Within PBEsol, NiPtBi2 (P-3m1) is found to have a Debye temperature from elastic constants of 202.9 K. AgCaP (P63/mmc) was studied in LDA, where its V/N equals 19.4 Å³/atom. Experiment gives AgCaP (P-62m) a volume of 19.93 Å³/atom (diffraction). ZnTiGe (P-6m2) was studied in LDA (VWN), where its density of electronic states g(E) within roughly 0.2 eV on either side of the Fermi level equals 0.718 states/eV per atom and its average electron speed at the Fermi level equals 3.112 10⁵ m/s. Within TM, ordered Hf0.5Zr1.5P (I4mm) (remark: doubtful: it includes the strain energy of another functional's geometry) is found to have an E_form of -1.05 eV/atom.